monoclinic Al<sub>2</sub>In<sub>3</sub>Sb<sub>3</sub>As<sub>2</sub> (space group Cm, monoclinic), +2% (001) biaxial strain by MACE-MPA-0 (machine-learned potential) -> volume 31.1 Å³/atom
Ni8As2P (space group C2/m), -0.8% biaxial strain in the (001) plane by r2SCAN meta-GGA -> volume 11.3 Å³/atom
C3H20N4S10 (space group Fmm2), at 0.5 GPa by r2SCAN+rVV10 -> volume 13.0 Å³/atom
tetragonal Pb<sub>4</sub>MnS<sub>2</sub>Te<sub>3</sub> (space group I4mm, tetragonal) by PET-OMat-S (machine-learned potential) -> volume 30.5 Å³/atom
orthorhombic In<sub>2</sub>AlCu<sub>3</sub>Y<sub>3</sub> (space group Amm2, orthorhombic), Amm2-type order, 67% pairs of dissimilar atoms by r2SCAN meta-GGA -> volume 20.3 Å³/atom
tetragonal In<sub>2</sub>CaSe<sub>4</sub> (space group P-42m, tetragonal) by PBEsol+D3(BJ) -> volume 29.7 Å³/atom
monoclinic Ag₂Bi₂LiRb₃ (space group Pm, No. 6) by DFT (PBEsol) -> volume 35.2 Å³/atom
cubic AlRuSr<sub>2</sub>O<sub>6</sub> (space group Fm-3m, cubic), +1% (001) biaxial strain by r2SCAN meta-GGA (remark: not the ground state) -> volume 11.6 Å³/atom
trigonal Sn<sub>2</sub>In<sub>7</sub> (space group P-31m, trigonal) by r2SCAN meta-GGA -> volume 26.6 Å³/atom
SrVB4 (space group P6/mmm) by DFT (PBEsol) -> volume 10.2 Å³/atom
La6GeTe3S2 (space group C2/m), -1.2% uniaxial strain along [010] by r2SCAN meta-GGA -> volume 30.6 Å³/atom
tetragonal Bi<sub>2</sub>UY (space group P4/mmm, tetragonal) by DFT-LDA -> volume 29.5 Å³/atom
cubic Se (space group Pm-3m, cubic) by HSE03 -> volume 21.9 Å³/atom [experimental value: Se (P21/c): volume = 30.13 Å³/atom (diffraction)]
Sr2LuFeO6 (space group Fm-3m), +1% biaxial strain in the (001) plane by MACE-MPA-0 (machine-learned potential) (remark: not the ground state) -> volume 13.4 Å³/atom
NdNiAl2 (space group Cmcm) by DFT (PBEsol) -> volume 18.2 Å³/atom
tetragonal Cu<sub>2</sub>BaP<sub>2</sub> (space group I4/mmm, tetragonal), +2.4% (100) biaxial strain by PET-OMat-S (machine-learned potential) -> volume 20.0 Å³/atom
trigonal MoWNbS<sub>6</sub> (space group P3m1, trigonal), +1.5% [11-20] uniaxial strain by rVV10 -> volume 19.0 Å³/atom
tetragonal ZnHg<sub>2</sub>Pb<sub>2</sub>Te<sub>5</sub> (space group I-4m2, tetragonal) by r2SCAN meta-GGA -> volume 38.6 Å³/atom
tetragonal Pb<sub>4</sub>STe<sub>3</sub> (space group P4/mmm, tetragonal), +2% [001] uniaxial strain by r2SCAN meta-GGA -> volume 33.6 Å³/atom
tetragonal SnAg<sub>2</sub>La<sub>5</sub> (space group I4/mcm, tetragonal) by PET-OMat-S (machine-learned potential) -> volume 31.4 Å³/atom
tetragonal CuAlCo<sub>5</sub> (space group I4mm, tetragonal), +0.8% (001) biaxial strain by DFT (PBEsol) -> volume 10.9 Å³/atom
TaMoRuNi5 (space group Pmm2) by SevenNet-0 (machine-learned potential) -> volume 12.6 Å³/atom
tetragonal SiSn (space group I-4, tetragonal), +0.8% (001) biaxial strain by GFN1-xTB (tight binding) -> volume 26.9 Å³/atom
rhombohedral CuCo<sub>3</sub>Nb<sub>2</sub> (space group R-3m, rhombohedral) by HSE06 hybrid DFT -> volume 12.6 Å³/atom
trigonal Ni<sub>4</sub>Co<sub>3</sub>RuGe<sub>4</sub> (space group P3m1, trigonal) by DFT (PBEsol) -> volume 11.6 Å³/atom
tetragonal Li<sub>8</sub>Mg (space group I4/mmm, tetragonal) by DFT (PBEsol) -> volume 20.0 Å³/atom
brannerite V<sub>2</sub>CdO<sub>6</sub> by DFT-LDA -> volume 11.3 Å³/atom [experimental value: volume = 12.01 Å³/atom (diffraction)]
monoclinic GaInCl<sub>6</sub> (space group C2, monoclinic) by r2SCAN+D3(BJ) -> volume 24.6 Å³/atom
rhombohedral SnGe<sub>6</sub>Se<sub>3</sub>Te<sub>4</sub> (space group R3m, rhombohedral), -0.75% (0001) biaxial strain by rev-vdW-DF2 -> volume 26.0 Å³/atom
monoclinic Pb<sub>5</sub>TeSe<sub>4</sub> (space group C2/m, monoclinic), at a pressure of 3 GPa by PET-OMAD-S (machine-learned potential) -> volume 27.8 Å³/atom
Ru (space group Fm-3m) by rSCAN -> volume 13.6 Å³/atom [experimental value: Ru (P63/mmc): volume = 13.57 Å³/atom (diffraction)]
cubic AlCuAgLu (space group F-43m, cubic) by r2SCAN meta-GGA -> volume 17.4 Å³/atom